Simulation summary

- Sr2AuP (space group R-3m, no. 166): PBEsol+D3 (remark: doubtful: it relaxed to a cell whose proportions differ from the given one's by over 8%) calculated band gap 0.2 eV
- Ta4AuC2P (space group P-6m2, no. 187): HSE calculated band gap 0.0 eV
- chalcopyrite CuBS2: TASK calculated band gap 2.3 eV; vs expt.: optical gap = 3.61 eV (at an unstated temperature, by diffuse reflectance, on a powder)
- Ga4N2PSb (space group Cm, no. 8): HSE calculated band gap 0.0 eV